Computed values

ordered Sn0.5Si0.5O2 (space group Ima2) | PBEsol | volume: 24 Å³/atom
Pd5CuSn6 (space group P-3m1) | PBEsol | density of states within about 0.4 eV of the Fermi level: 0.410 states/eV per atom
CoPdZnIn (space group F-43m), at 4 GPa | PBEsol (remark: doubtful) | density of states at the Fermi level: 0.888 states/eV per atom
YSc2AlN4 (space group I-4m2) | PBE | hole mass (harmonic mean over directions): 0.336 m_e
InGaAlN3 (space group P3m1) | PBE (remark: doubtful) | hole mass (harmonic mean over directions): 0.415 m_e
Si3C2Ge (space group Imm2) | PET-OMat-S (machine-learned potential) | volume: 13 Å³/atom
Ni2PI (space group R-3m) | MACE-MPA-0 (machine-learned potential) (remark: doubtful: it relaxed to a cell whose proportions differ from the given one's by over 8%) | volume: 18 Å³/atom
Pb3Ti2SnO9 (space group Cm), -0.75% (001) biaxial strain | PBE | hole mass (harmonic mean over directions): 0.657 m_e | energy relative to the unstrained cell: 1.024 meV/atom | mean in-plane stress, positive in tension: -1.234 GPa
KCrAs2O7 (space group C2), -4.5% (001) biaxial strain | revTPSS | net moment: 0.3 μB/atom
Pb3SnTe4 (space group P4/mmm), -1.2% (001) biaxial strain | AM05 | mean electron mass: 0.12 m_e
Sn2Si2CGe3 (space group R3m), -3% (0001) biaxial strain | PBEsol | strain normal to the (0001) plane: 1.423 %
ilmenite CdSnO3 (space group R-3), on the lattice of CaSnO3 | PBEsol | mean distance to the nearest neighbour: 2.105 Å | mean distance from the Cd site to its 6 nearest neighbours: 2.366 Å
Cu2As2O7 (space group C2), +2% (100) biaxial strain | SevenNet-l3i5 (machine-learned potential) (remark: not the ground state) | volume: 14 Å³/atom; vs experiment: unstrained Cu2As2O7 (C2/c): volume 12.40 Å³/atom (293 K, diffraction)
NiP2GeSe6 (space group C2), in the unit cell of NiP2SnSe6 | rev-vdW-DF2 | mean distance to the nearest neighbour: 2.338 Å | mean distance from the Ge site to its 6 nearest neighbours: 2.874 Å
Ta2O5 (space group Cmmm), -0.75% uniaxial strain parallel to [010] | SevenNet-0 (machine-learned potential) | energy relative to the unstrained cell: 0.608 meV/atom | uniaxial stress, positive in tension: -1.875 GPa
NaLaTi2O6 (space group Pmm2) | LDA (remark: doubtful) | hole mass (harmonic mean over directions): 1.204 m_e
Nb2SnO6 (space group P-3m1) | GLLB-SC | theoretical smallest direct gap: 2.019 eV
FeSe (space group Fm-3m) | PBE (remark: not the ground state) | net moment: 1.6 μB/atom
LiAlO2 (space group P3m1) | r²SCAN | energy of formation: -2.6 eV/atom; vs experiment: LiAlO2 (phase not stated): formation enthalpy -1190 kJ/mol, or -3.083 eV/atom (298 K)
TaMoN (space group P3m1) | PBE | resistivity times mean free path, ρλ (in the basal plane): 7.346 10⁻¹⁶ Ω m² | resistivity times mean free path, ρλ (along c): 6.040 10⁻¹⁶ Ω m²
SrCo2O3 (space group Cmmm), spin-polarized, FM | PBE | lattice constant a: 3.845 Å | lattice constant b: 11.37 Å | lattice constant c: 3.677 Å | density: 5.237 g/cm³ | mean distance to the nearest neighbour: 1.996 Å
Ca2AlTaO6 (space group I4/m), at 12 GPa | LDA | change in volume: -5.268 %
hcp Ag, -2% (0001) biaxial strain | PET-OMat-S (machine-learned potential) (remark: without LO-TO splitting) | top optical phonon: 159 cm-1
MgCdHgSe3 (space group P3m1), +0.8% (11-20) biaxial strain | r²SCAN | lattice constant a: 4.330 Å | lattice constant c: 10.60 Å | density: 5.584 g/cm³ | mean distance to the nearest neighbour: 2.628 Å | shortest distance from Cd to its first shell of neighbours: 2.657 Å | longest distance from Cd to its first shell of neighbours: 2.666 Å